Calculated properties

With DFT-PBEsol, we obtain for Al2BNAs2 (space group Cm) a theoretical band gap of 0.00 eV.
Calculations on NaNpCO5 (space group Pmn21) with DFT-HSE06 yield a theoretical band gap of 3.95 eV.
With r²SCAN+rVV10, we obtain for the (100) surface of CoGa2 (space group I4/mmm) (5.9 Å film) a theoretical band gap of 0.00 eV.
With r²SCAN+SOC, we obtain for the CaZn3Ge2(110) surface (space group C2/m) (7.8 Å film) a theoretical band gap of 0.00 eV.
With DFT-HSE06, we obtain for the (100) surface of Cr2NiB2 (space group Immm) (10.6 Å film) a theoretical band gap of 0.00 eV.
Calculations on Mg3Sc2Co2 (space group P2/m) with HSEsol+SOC yield a theoretical band gap of 0.00 eV.
Calculations on Ta8Ni (space group I4/mmm) with BEEF-vdW yield a theoretical band gap of 0.00 eV.
With DFT-HSE06, we obtain for the (10-10) surface of Sr2YS3 (space group P-3m1) (10.5 Å film) a theoretical band gap of 0.00 eV.
Experimentally, bulk Y3Pd (Pnma) has a band gap of 0 eV (metallic, no gap). Calculations on the Y3Pd(100) surface (space group Pnma) (10.4 Å film) with DFT-HSE06 yield a theoretical band gap of 0.00 eV.
With DFT-HSE06, we obtain for a thin (11-20)-oriented layer of Sc2SiS (about 7 Å thick ({110} on the underlying cubic axes)) a theoretical band gap of 0.00 eV.
Calculations on Sc4InGaN2 (space group P-6m2) with HISS yield a theoretical band gap of 0.00 eV.
Calculations on the LiBaAlF6(11-20) surface (space group P312) (10.3 Å film) with DFT-HSE06 yield a theoretical band gap of 8.03 eV.